According to PBEsol, Gd2Au2GaBi (P-6m2) has a V/N of 22.8 Å^3/atom.
Experiment gives HfO2 (P21/c) a volume of 11.53 Å³/atom (diffraction). At the PET-OMAD-S (machine-learned potential) level, anatase HfO2 shows a V/N of 13.8 Å^3/atom.
According to GFN1-xTB (tight binding), Ga2AlAs3 (P3m1) has a V/N of 23.2 Å^3/atom.
According to r2SCAN, Hf3VC4 (Pm-3m) has a V/N of 11.7 Å^3/atom.
As measured, PbTiO3 (P4mm) has a volume of 12.66 Å³/atom (90 K, diffraction). According to rev-vdW-DF2, cubic PbTiO3 (Pm-3m) has a V/N of 12.3 Å^3/atom.
As measured, Si (Ia-3) at ambient pressure has a volume of 18.26 Å³/atom (diffraction). At the PBE level, Si-III (under 4.5 GPa pressure) shows a V/N of 17.6 Å^3/atom.
At the optB88-vdW level, LuGa2AlS6 (R3) shows a V/N of 20.4 Å^3/atom.
At the PBEsol level, YAg2 (I4/mmm) shows a V/N of 20.5 Å^3/atom.
At the PBE level, NaCo5O3F5 (Cm) (remark: not the ground state) shows a V/N of 11.8 Å^3/atom.
Measurements on WO3 (P21/c) at ambient pressure find a volume of 13.24 Å³/atom (diffraction). According to PET-MAD-S 1.6 (machine-learned potential), gamma-WO3 (under 2 GPa pressure) has a V/N of 13.0 Å^3/atom.
In the lab, LiNbO3 (R-3) at ambient pressure shows a volume of 11.26 Å³/atom (diffraction). At the PBEsol level, ilmenite-type LiNbO3 (under 8 GPa pressure) shows a V/N of 10.2 Å^3/atom.
According to rev-vdW-DF2, SnNbTe4 (P-6m2) has a V/N of 29.0 Å^3/atom.
According to SevenNet-l3i5+D3(BJ) (machine-learned potential), ScInN2 (Imma) has a V/N of 12.0 Å^3/atom.
Experiment gives unstrained C (Fd-3m) a volume of 5.67 Å³/atom (323 K, diffraction). According to LDA, C (R-3m) (-1.6% biaxial strain in the (0001) plane) has a V/N of 8.5 Å^3/atom.
At the PET-OMAD-S (machine-learned potential) level, Zn2SSe (P3m1) shows a V/N of 20.8 Å^3/atom.
When NaSn2 (C2/m) is measured, the volume is 28.91 Å³/atom (150 K, diffraction). At the r2SCAN level, NaSn2 (I4/mmm) shows a V/N of 27.7 Å^3/atom.